Computed values

* Y2ZnGe2 (P4/mbm): PBEsol, quasi-harmonic to first order αL (directional mean, 300 K, PBEsol) 14.9 ppm/°C, PBEsol mean coefficient of linear thermal expansion (CLTE) between 300 and 1000 K 15.3 ppm/°C, average Grüneisen parameter at 300 K (PBEsol) 1.88, PBEsol temperature derivative of pressure at constant volume at 300 K 3.67 MPa/K
* NiSi₄P₃ (Pmm2, No. 25): PBEsol, quasi-harmonic to first order αL (directional mean, 300 K, PBEsol) 3.2 ppm/°C, PBEsol mean coefficient of linear thermal expansion (CLTE) between 300 and 1000 K 4.4 ppm/°C, average Grüneisen parameter at 300 K (PBEsol) 0.52, PBEsol temperature derivative of pressure at constant volume at 300 K 1.01 MPa/K
* CuS (F4̄3m, No. 216): PBEsol, quasi-harmonic to first order αL (directional mean, 300 K, PBEsol) 5.4 ppm/°C, PBEsol mean coefficient of linear thermal expansion (CLTE) between 300 and 1000 K 6.7 ppm/°C, average Grüneisen parameter at 300 K (PBEsol) 0.69, PBEsol temperature derivative of pressure at constant volume at 300 K 1.56 MPa/K [lab value: CuS (hexagonal covellite, P63/mmc): linear thermal expansion coefficient 15 10⁻⁶/K (along c, 300 to 700 K, powder X-ray diffraction)]
* Ho2ThMgAs4 (P4/mmm): PBEsol, quasi-harmonic to first order αL (directional mean, 300 K, PBEsol) 10.3 ppm/°C, PBEsol mean coefficient of linear thermal expansion (CLTE) between 300 and 1000 K 10.5 ppm/°C, average Grüneisen parameter at 300 K (PBEsol) 1.52, PBEsol temperature derivative of pressure at constant volume at 300 K 2.52 MPa/K